inverse perovskite Sc3InN: theory against experiment

Volume. Calculations give 17.93 Å³/atom with SevenNet-l3i5 (machine-learned potential), 17.67 Å³/atom with r2SCAN+SOC, 17.68 Å³/atom with r2SCAN, 17.43 Å³/atom with OFR2, 17.86 Å³/atom with PBE, 17.93 Å³/atom with MACE-MPA-0 (machine-learned potential), 17.93 Å³/atom with mBEEF, 17.22 Å³/atom with PBEsol, 17.64 Å³/atom with optB88-vdW, 16.67 Å³/atom with LDA, 17.47 Å³/atom with vdW-DF-cx, 17.61 Å³/atom with HSE06, 17.22 Å³/atom with WC and 17.61 Å³/atom with TM. Experiment gives 17.60 Å³/atom (diffraction).

Lattice constant a. Calculations give 4.368 Å with LDA, 4.463 Å with r2SCAN, 4.471 Å with PBE and 4.416 Å with PBEsol. In the lab it is 4.45 Å (powder) and 4.448 Å (diffraction).